Computed values

Task: estimate the SevenNet-0 (machine-learned potential) result for double perovskite Ca₂CoTeO₆.
Answer: volume 12.2 Å³/atom

Q: What does DFT (r2SCAN) give for magnesium orthogermanate (No. 36)?
A: The volume is 9.4 Å³/atom.
Measurements on Mg2GeO4 (Fd-3m) find a volume of 10.01 Å³/atom (diffraction).

Task: estimate the rev-vdW-DF2 result for Sn3O4 (P21/c).
Answer: volume 16.8 Å³/atom

Q: What does DFT (r2SCAN) give for Y₃Ge₄ (No. 63)?
A: The volume is 22.1 Å³/atom.